Cs2Ag2TiS4 (space group P42/mcm), Sb substituting for Ti, 1 in 4 by DD-PBE0 (remark: doubtful) => calculated width of the largest electronic gap close to E<sub>F</sub> 1.292 eV [measured: undoped Cs2Ag2TiS4 (P42/mcm): band gap = 2.44 eV (optical absorption)]
HfGe, (001)-oriented film, t ≈ 10 Å, outermost Ge atoms replaced with Pb by MS-B86bl => DOS within ~0.2 eV of E<sub>F</sub> 0.600 states/eV per atom
Sc<sub>2</sub>Zr<sub>2</sub>N<sub>3</sub>, (001)-oriented film, film thickness ~11 Å, plane indexed on the ordered lattice, Hf replacing the outermost Zr atoms by hybrid DFT (HSE06) => DOS within ~0.2 eV of E<sub>F</sub> 0.380 states/eV per atom
hexagonal TiS (space group P-6m2), Au dopant on a Ti site, 1/18 substitution by SG4 (remark: doubtful: it includes the strain energy of another functional's geometry) => ΔE<sub>sub</sub> 4.68 eV
rhombohedral Mg<sub>2</sub>NiCu<sub>3</sub> (space group R-3m), Zn dopant on a Mg site, 1/8 substitution by BLYP (remark: doubtful: it includes the strain energy of another functional's geometry) => ΔE<sub>sub</sub> 0.49 eV
Co2PdAl3 (space group P4/mmm) by SevenNet-l3i5 (machine-learned potential) => formation energy from the elements -0.73 eV atom⁻¹
monoclinic CaMg<sub>8</sub>Rh<sub>4</sub> (space group C2/m), neutral interstitial B, calculated in a cell of 26 atoms by MGGAC => DOS within ~0.4 eV of E<sub>F</sub> 0.419 states/eV per atom
Sr2Ni3 (space group P-3m1), (10-10) surface, 3.5 Å film by hybrid DFT (HSE06) => calculated band gap 0.00 eV
monoclinic Ga<sub>3</sub>Al<sub>5</sub>As<sub>8</sub> (space group Cm), neutral missing As atom (site 6 of 6), calculated in a cell of 32 atoms by DFT (r2SCAN) => mean outward displacement of first-shell atoms from the defect site -0.176 Å, largest host-atom relaxation distance 0.524 Å
orthorhombic Cu<sub>3</sub>Si (space group Pmmn) by vdW-DF2 => DOS within ~0.4 eV of E<sub>F</sub> 0.262 states/eV per atom
(11-20)-oriented trigonal Pt<sub>4</sub>Cu<sub>3</sub>Al<sub>3</sub> surface (space group P3m1), 8.3 Å thick film by hybrid DFT (HSE06) => work function Φ 4.56 eV
Zr<sub>3</sub>In, (0001)-oriented film, t ≈ 10 Å, outermost In atoms replaced with Al by DFT (r2SCAN) => work function Φ 4.02 eV
monoclinic In<sub>2</sub>Pd<sub>4</sub>SnSbBi<sub>2</sub> (space group Cm) by DFT-PBEsol => incompressibility 93 GPa
(1 0 0)-oriented orthorhombic Au<sub>2</sub>Zn<sub>2</sub>Al surface (space group Cmc2<sub>1</sub>), 8.7 Å thick film by hybrid DFT (HSE06) (remark: doubtful: it includes the strain energy of another functional's geometry) => surface energy σ 0.97 J/m²
tetragonal CrCo<sub>2</sub>GaC (space group P4/mmm), neutral missing Ga atom, calculated in a cell of 30 atoms by DFT-PBEsol => mean outward displacement of first-shell atoms from the defect site -0.026 Å, largest host-atom relaxation distance 0.479 Å
monoclinic Mn<sub>3</sub>IrRhSe<sub>8</sub> (space group Cm) by hybrid DFT (HSE06) (remark: not the ground state) => total magnetic moment per atom 0.85 μB per atom